Calculated properties

r²SCAN predicts that LaPd6Al (I4/mmm) has an average volume per atom of 16.6 Å3/atom.
r²SCAN gives TiMnPd2 (I4/mmm) an average volume per atom of 15.0 Å3/atom.
r²SCAN predicts that Ti4InC3 (P6_3/mmc) has an average volume per atom of 12.6 Å3/atom.
r²SCAN gives Li2Hg4O3 (Fmm2) an average volume per atom of 17.6 Å3/atom.
r²SCAN gives VNi2Be (P4/mmm) an average volume per atom of 10.1 Å3/atom.
r²SCAN predicts that alpha-LiNbWO6 has an average volume per atom of 11.3 Å3/atom. Experiment gives it a volume of 11.29 Å³/atom (diffraction).
r2SCAN+rVV10 predicts that RbRhHg3 (P6_3/mmc) has an average volume per atom of 25.5 Å3/atom.
r²SCAN gives Sc2Fe3Co (P6_3/mmc) an average volume per atom of 14.5 Å3/atom.